## HfTiN2 [R-3m], (10-14) surface
r2SCAN+rVV10 results
electron work function: 2.45 eV

## orthorhombic Pd4Ca3Ge4 [Immm]
a learned potential, harmonic, on a structure that the potential relaxed and DFT didn't results
minimum optical mode frequency at Γ from a machine-learning force field (MLFF, imaginary modes negative): 75 cm-1
ω_max(Γ) (MLIP, no LO-TO splitting): 261 cm-1
lowest phonon frequency at cell-doubling wavevectors from a machine-learning potential (negative if imaginary): 32 cm-1
imaginary soft-mode frequency from an ML potential (most negative value, 0 if none): 0 cm-1
maximum phonon frequency (machine-learning potential): 268 cm-1
average vibrational frequency calculated with a machine-learned force field: 150 cm-1

## cubic YLi3N2 [Ia-3], neutral point defect Va_N
r²SCAN results
change in total cell magnetization due to one vacancy: 1 μ_B

## Fe2GaAl [Pmmm], (011) surface
r²SCAN results
remark: on the first side of (011), O next to Al, H to Al and Fe
DFT-r2SCAN reaction barrier for H2O dissociation from the adsorbed molecular precursor: 0.57 eV
kinetic barrier to dissociative adsorption of H2O gas with the r2SCAN meta-GGA: 0.18 eV
transition-state energy ETS for dissociative adsorption of H2O (r²SCAN): 0.183 eV

## trigonal CdBi4Te7 [P-3m1]
HSE06 results
calculated bandgap: 0.72 eV

## Ce2Zn17 [R-3m]
r²SCAN results
V/N: 16.0 Å^3/atom
observed: volume 16.68 Å³/atom (diffraction)

## double perovskite CaBa2TeO6
HSEsol results
calculated minimum direct energy gap: 5.55 eV
density: 6.21 g cm⁻³
E_compound − E_competing phases: -86 meV/atom
observed: density 6.04 g/cm³ (perovskite-type, X-ray density)

## Zn5Te4S [Imm2]
HSE06 results
calculated bandgap: 1.87 eV

## SrV2O5 [Pmmn], (101) surface
r2SCAN+U results
ΔE_ads(H2O) at a metal/metalloid cation site: -1.26 eV
ΔE_ads(NH3) at a metal/metalloid cation site: -1.09 eV
cation-site adsorption energy of H2O relative to that of NH3: -0.17 eV

## monoclinic SnZn3Na2As4 [Cm]
HSE06 results
calculated bandgap: 0.27 eV

## orthorhombic Co2MnLu2 [Immm], (013) surface plane
r²SCAN results
electron work function: 3.55 eV

## cubic Zn3Ni4Si [Im-3m]
r²SCAN results
V/N: 11.3 Å^3/atom

## tetragonal Zn2AgBO4 [I-42m], (110) surface plane
r2SCAN+rVV10 results
E_surf: 1.17 J m⁻²

## orthorhombic SrGeSe2 [Pmc21], (110) surface plane
r2SCAN+rVV10 results
ionisation energy: 4.26 eV

## monoclinic FeMnY2O6 [P21/c]
HSE06 results
calculated bandgap: 1.70 eV

## cubic WZr3N6 [Ia-3]
r²SCAN results
density: 7.20 g cm⁻³
E_compound − E_competing phases: 26 meV/atom
crystal binding energy relative to isolated atoms: 6.76 eV/atom

## Li10SiP2S12 [P1]
HSE06 results
V/N: 19.5 Å^3/atom

## trigonal ThSc2N3 [P-3m1]
r²SCAN results
rigidity modulus: 116 GPa
E: 288 GPa

## tetragonal InBa3N [P4/mbm], (101) surface plane
r²SCAN results
electron work function: 2.24 eV

## orthorhombic NiFe5 [Cmmm], (151) surface plane
r2SCAN+rVV10 results
E_surf: 2.90 J m⁻²

## rhombohedral Ti3MnSe6 [R-3]
r2SCAN+rVV10 results
heat of formation: -1.28 eV/atom

## monoclinic PdCu8Sr15O24 [C2]
r2SCAN+U results
remark: the magnetic order is undecided
magnetization M: 0.04 μB per atom

## monoclinic Ta4CN [C2/m], (111) surface plane
r²SCAN results
remark: on (111), next to Ta
DFT-r2SCAN energy of side-by-side H2 dissociation products: -1.22 eV

## Ni3S4 [Fd-3m]
r2SCAN+rVV10 results
magnetization M: 0.04 μB per atom

## Ho2O2Se [P-3m1]
optB86b-vdW results
remark: 4f moments left out
magnetization M: 0.00 μB per atom

## orthorhombic AlNi5Sc12 [Immm], (100) surface plane
r²SCAN results
remark: on (100), next to Sc
DFT-r2SCAN reaction barrier for CH4 dissociation from the adsorbed molecular precursor: 0.37 eV
kinetic barrier to dissociative adsorption of CH4 gas with the r2SCAN meta-GGA: 0.244 eV
transition-state energy ETS for dissociative adsorption of CH4 (r²SCAN): 0.24 eV

## monoclinic Ti7Pb16SiO32 [Cm], start: r²SCAN
GW (G0W0@r2SCAN) results
calculated bandgap: 4.10 eV

## tetragonal MnBa2Ge2O7 [P-421m]
r2SCAN+U results
V/N: 16.7 Å^3/atom

## monoclinic Ga2BaAs2 [P21/c]
HSE06 results
HSE06 hole complexity factor: 4.1
mh* in the lightest direction (HSE06): 0.44 m_e
largest eigenvalue of the HSE06 hole effective mass tensor: 0.96 m_e
minimum same-k energy spacing between the topmost valence band and the next near the valence band maximum in HSE06: 0.07 eV
assured hole Fermi surface complexity factor (HSE06): 4.1
assured DOS mass md* for holes from HSE06: 1.50 m_e

## tetragonal Ta2Te [P4/nmm]
r2SCAN+D4 results
rigidity modulus: 26 GPa
E: 69 GPa

## orthorhombic Al5Pd3Pr2 [Ibam], (010) surface plane
RPA, on RPBE's structures results
H adsorption energy (RPA): -0.48 eV

## orthorhombic CrNb36Si23 [Pmm2], (110) surface plane, nonmagnetic calculation
GGA-PBEsol results
E_surf: 2.35 J m⁻²